First-principles data

monoclinic ordered AgScS0.5Se1.5 (C2) / SG4 / hole conductivity effective mass (directional harmonic mean) 1.271 m0 / G_VRH 6.65 GPa / Young's modulus (Voigt–Reuss–Hill average) 18.40 GPa / highest zone-center phonon frequency of the computed cell 346.2 1/cm / isotropic Poisson ratio (VRH) 0.384 / longitudinal acoustic velocity (polycrystalline average) 2.725 km s⁻¹
monoclinic SbNS2F6 (C2/m), pressurized to 2 GPa / r²SCAN+rVV10 / mean atomic volume 14.7 Å^3/atom
tetragonal CdCN2 (cadmium carbodiimide) (I-4m2) / r²SCAN-L / conduction-band effective mass 0.71 m0
tetragonal CaRuO4 (I41/a), +1% biaxial strain parallel to (001), zero out-of-plane strain / PBEsol+SOC / net magnetic moment μ 0.00 Bohr magnetons per atom
LaBiFeAlO6 (R3) / r2SCAN meta-GGA (remark: not the ground state; doubtful) / hole conductivity effective mass (directional harmonic mean) 2.852 m0
RbTlBa2Cl6 (R3) / DFT (PBEsol) / calculated density 3.496 g/cc / avg. NN distance r_NN 3.050 Å / length of lattice vector a 7.954 Å / c-axis length 20.21 Å / average Ba-site bond length (6 nearest neighbors) 3.031 Å
rhombohedral ordered Zr0.5Ti1.5Mo3Cr (R3m) / AM05 (remark: doubtful: it includes the strain energy of another functional's geometry) / ΔH_f -0.01 eV atom⁻¹
ZnBiAsSe (R3m) / DFT (PBEsol) / ΔH_f -0.20 eV atom⁻¹
tetragonal MnCd3Se4 (P-42m) / r2SCAN meta-GGA / ΔH_f -0.81 eV atom⁻¹
orthorhombic Ca3YLu2Rh6 (Cmmm) / PET-OMAD-S (machine-learned potential) / G_VRH 36.19 GPa / Young's modulus (Voigt–Reuss–Hill average) 95.48 GPa / highest zone-center phonon frequency of the computed cell 236.1 1/cm / energy of mixing ΔE_mix (reference states: CaYRh2 and CaLuRh2, both in space group P4/mmm) 2.656 meV/atom / isotropic Poisson ratio (VRH) 0.319 / longitudinal acoustic velocity (polycrystalline average) 3.975 km s⁻¹
ScGaAlN3 (Imm2) / LMBJ / conduction-band effective mass 0.63 m0
rock-salt BaO (Fm-3m), +1% biaxial strain in the (110) plane / PET-OMAD-S+D3(BJ) (machine-learned potential) / strain energy 1.730 meV/atom / average in-plane normal stress (+ tensile, − compressive) 1.351 GPa
tetragonal BeHgGeTe4 (I-4) / WC / theoretical direct gap E_g,dir 0.375 eV
orthorhombic ordered Hf0.75Zr0.25N (Pmmm) / HSE06 hybrid DFT / mean atomic volume 11.6 Å^3/atom
CuSiAsSe (R3m) / DFT (PBEsol) (remark: without LO-TO splitting) / highest optical phonon frequency at Γ 436 1/cm
trigonal V2CN (P3m1), in the Ta2CN lattice / PET-OMat-S (machine-learned potential) / lowest q = 0 optical phonon frequency ν_opt (minus sign if imaginary) 152.8 1/cm
m-hafnium dioxide, pressurized to 4 GPa / DFT (PBEsol) / G_VRH 108.6 GPa / Young's modulus (Voigt–Reuss–Hill average) 274.9 GPa / isotropic Poisson ratio (VRH) 0.266 / longitudinal acoustic velocity (polycrystalline average) 5.680 km s⁻¹ / transverse sound velocity v_t of the polycrystalline aggregate 3.207 km s⁻¹ [measured: HfO2 (P21/c) at ambient pressure: shear modulus 109.2 GPa (powder, sonic resonance at room temperature); HfO2 (monoclinic, P21/c) at ambient pressure: Young's modulus 246 GPa (ceramic, 298 K); HfO2 (phase not stated) at ambient pressure: Poisson's ratio 0.2]
Au2Al (P-62m) / LDA (VWN) / density of states within about 0.2 eV of the Fermi energy 0.339 states/eV per atom
Sc2GaAlN4 (P4/mmm), at 4.5 GPa / r2SCAN meta-GGA (remark: without LO-TO splitting) / highest optical phonon frequency at Γ 769 1/cm
trigonal Sn7Ge3PbSi (P3m1) / r2SCAN meta-GGA / density of states within about 0.4 eV of the Fermi energy 0.073 states/eV per atom / highest zone-center phonon frequency of the computed cell 306.2 1/cm / energy of mixing ΔE_mix (reference states: Sn7Ge3Si2 and Sn7Ge3Pb2, both in space group P3m1) 4.196 meV/atom
cubic HfIrCuIn (F-43m) / DFT-LDA / density of states within about 0.2 eV of the Fermi energy 0.599 states/eV per atom / Fermi velocity averaged over the Fermi surface 4.432 10⁵ m/s
WZn (P21/m) / r2SCAN meta-GGA (remark: doubtful) / Fermi velocity averaged over the Fermi surface 5.175 10⁵ m/s
orthorhombic TaNbNi (Fmmm) / SevenNet-l3i5 (machine-learned potential) / ΔH_f -0.23 eV atom⁻¹
rhombohedral ordered In0.6Al0.4P0.8Sb0.2 (R3m) / DFT (PBEsol) / lowest q = 0 optical phonon frequency ν_opt (minus sign if imaginary) 37.97 1/cm / average κ_L at room temperature 26.10 W/(m·K) / lattice thermal conductivity κ_⊥ (normal to c) at room temperature 29.23 W/(m·K) / κ_l,avg (300 K, no isotope scattering) 26.33 W/(m·K)
rhombohedral ordered CGe0.5Si3.5 (R3m) / DFT (PBEsol) / density of states within about 0.2 eV of the Fermi energy 0.165 states/eV per atom
cubic RuAu3 (Pm-3m) / HISS+SOC / Fermi velocity averaged over the Fermi surface 1.813 10⁵ m/s
wurtzite CdO (P63mc), +2% uniaxial strain along [1-100], other dimensions held / MACE-MPA-0 (machine-learned potential) (remark: without LO-TO splitting) / highest optical phonon frequency at Γ 405 1/cm [measured: unstrained CdO (rocksalt, Fm-3m): highest zone-centre phonon 262 cm⁻¹ (infrared measurements)]
TiW (Imma), on the lattice of TiV / DFT (PBEsol) / ρ(300 K) 16.5 uOhm cm
tetragonal RuPdZn2 (P4/mmm) / DFT (PBEsol) / lowest q = 0 optical phonon frequency ν_opt (minus sign if imaginary) 79.51 1/cm
Sr2CaIn3Bi6 (C2/m) / r2SCAN meta-GGA / lowest q = 0 optical phonon frequency ν_opt (minus sign if imaginary) 15.16 1/cm
tetragonal Pt5Au (P4/mmm), pressurized to 5 GPa / TPSS / density of states within about 0.2 eV of the Fermi energy 1.466 states/eV per atom
cubic Ba2CdSeO6 (Fm-3m) / MACE-MPA-0+D3(BJ) (machine-learned potential) / lowest q = 0 optical phonon frequency ν_opt (minus sign if imaginary) 96.55 1/cm